Simulation summary

r2SCAN meta-GGA predicts that Li8Mg7O16Rb8Ti [#1] has an atomic volume of 14.5 A^3/atom. DD-RSH-CAM with spin-orbit coupling predicts that AlPSeZn [#31] has a calculated electronic band gap of 3.09 eV. r2SCAN meta-GGA predicts that a (110)-oriented C1b MnPtSn surface has a surface energy γ of 1.18 J/m². Experiment gives Zr2Co (I4/mcm) a volume of 18.62 Å³/atom (diffraction). GGA-PBEsol gives Zr2Co [I4/mcm] an atomic volume of 17.6 A^3/atom.